rev-vdW-DF2 predicts that Fe3PbSn2 (P6/mmm) (remark: not the ground state) has a magnetic moment of 0.94 μ_B/atom.
TASK predicts that VHf2S3Se3 (P3m1) (on the lattice of VPt2S3Se3) has a magnetic moment of 0.12 μ_B/atom.
OFR2 predicts that iron platinum (Amm2, #38) has a magnetic moment of 1.65 μ_B/atom. In experiments on FePt (P4/mmm), the net moment is 1.7 μB/atom.
r²SCAN+rVV10 predicts that MnPtCl6 (R-3) has a magnetic moment of 0.00 μ_B/atom.
r²SCAN+rVV10 gives SrMgCo2Si2 (P-3m1, #164) a magnetic moment of 0.18 μ_B/atom.
DFT-LDA predicts that Mn2CuGe (P4/mmm) has a magnetic moment of 1.16 μ_B/atom.
r²SCAN+rVV10 gives MnAgF6 (R-3, #148) a magnetic moment of 0.50 μ_B/atom.
HSE06 hybrid DFT predicts that HfMnAu4 (P4/mmm, #123) (at 16 GPa) has a magnetic moment of 0.73 μ_B/atom.
PBEsol+SOC gives MnPd5P (P4/mmm, #123) a magnetic moment of 0.63 μ_B/atom. As measured, MnPd5P (P4/mmm) has a saturation moment per atom of 0.5714 μB (anti-CeCoIn5-type tetragonal, powder, 2 K, isothermal magnetization).
HSE06+D3(BJ) gives CuSiO3 (Pmma) (-0.5% biaxial strain in the (001) plane) (remark: not the ground state) a magnetic moment of 0.20 μ_B/atom.
N12-SX predicts that Ta2Mo2Se5Te3 (P3m1, #156) has a magnetic moment of 0.08 μ_B/atom.
LAK predicts that BaMnWO6 (P312, #149) (uniaxially strained by -2% along [11-20]) has a magnetic moment of 0.33 μ_B/atom.
PBEsol+SOC gives VCo3Al2 (P4/mmm, #123) a magnetic moment of 0.36 μ_B/atom.
TM predicts that VRhSb (F-43m) (at 7.5 GPa) has a magnetic moment of 0.33 μ_B/atom.
DFT-LDA gives α-oxygen (C2/m, #12) a magnetic moment of 1.00 μ_B/atom.
r²SCAN+rVV10 predicts that Hf2TiMnAl3 (P6mm, #183) (uniaxially strained by -1% along [11-20]) (remark: doubtful) has a magnetic moment of 0.31 μ_B/atom.
AM05 gives BaAg2MoS4 (I222, #23) (remark: not the ground state) a magnetic moment of 0.24 μ_B/atom.
OFR2 gives AgRuAu2 (I-4m2, #119) a magnetic moment of 0.47 μ_B/atom.
WC predicts that Heusler-type trimanganese silicide (uniaxial strain ∥ [001]: -3.6%, transverse dimensions constant) has a magnetic moment of 0.33 μ_B/atom.
HSEsol predicts that 2H-VTe2 (P63/mmc) has a magnetic moment of 0.35 μ_B/atom.
HSE06 hybrid DFT predicts that Fe3Ge (Pm-3n, #223) has a magnetic moment of 2.10 μ_B/atom. Experiment gives Fe3Ge (Ni3Sn type, P63/mmc) a saturation moment per atom of 1.43 μB.
HSEsol predicts that TbRu2B2 (I4/mmm) (-0.5% uniaxial strain along [110]) has a magnetic moment of 1.22 μ_B/atom.
LDA+U predicts that LaNiO2 (P4/mmm, #123) has a magnetic moment of 0.22 μ_B/atom.
optB88-vdW predicts that VPbO2 (R-3m) (+2% uniaxial strain along [11-20]) has a magnetic moment of 0.45 μ_B/atom.
r²SCAN+SOC gives L12 Pt3Ni (Pm-3m) (+2.25% shear strain between [110] and [001]) a magnetic moment of 0.40 μ_B/atom.
optB88-vdW gives awaruite (Ni3Fe) (-1.2% (001) biaxial strain) a magnetic moment of 1.15 μ_B/atom. When unstrained Ni3Fe (Cu3Au type, Pm-3m) is measured, the saturation moment per atom is 1.2 μB (ordered, approximate).
HISS gives MoTe3S8 (R-3m, #166) a magnetic moment of 0.17 μ_B/atom.
DFT (PBEsol) gives HfZr2Co3Ni3Ga3 (Imm2, #44) a magnetic moment of 0.06 μ_B/atom.
mBEEF gives VMg3Se4 (P-43m, #215) a magnetic moment of 0.38 μ_B/atom.
r²SCAN+rVV10 predicts that NiCo3 (Pmmm, #47) has a magnetic moment of 1.57 μ_B/atom.
SOGGA11 gives Co3Ir (P-6m2, #187) a magnetic moment of 1.29 μ_B/atom.
optB88-vdW gives Fe5Ga (Cmmm, #65) a magnetic moment of 1.74 μ_B/atom.